DFT results

- SrCrF$_{6}$ (C2/m): r²SCAN+U mean atomic volume 12.5 Å³ per atom; vs expt.: SrCrF6 (R-3m): volume = 12.52 Å³/atom (diffraction)
- Ba$_{2}$LaTaO$_{6}$ (R$\bar{3}$): HSE mean atomic volume 16.1 Å³ per atom
- MgMn$_{2}$Ti$_{3}$O$_{8}$ (R$\bar{3}$m): r²SCAN mean atomic volume 11.1 Å³ per atom
- HoAu$_{3}$ (Pmma): GGA-PBE mean atomic volume 20.0 Å³ per atom; vs expt.: HoAu3 (Pmmn): volume = 19.13 Å³/atom (diffraction)
- K$_{3}$Cu$_{2}$F$_{7}$ (I4/mmm): r²SCAN mean atomic volume 14.2 Å³ per atom; vs expt.: volume = 14.77 Å³/atom (diffraction)
- LiScAs (P6$_{3}$/mmc): r²SCAN mean atomic volume 16.4 Å³ per atom
- RbTlO (C2/m): GGA-PBE mean atomic volume 27.2 Å³ per atom
- Pd$_{3}$Ge (I4/mcm): r²SCAN mean atomic volume 14.9 Å³ per atom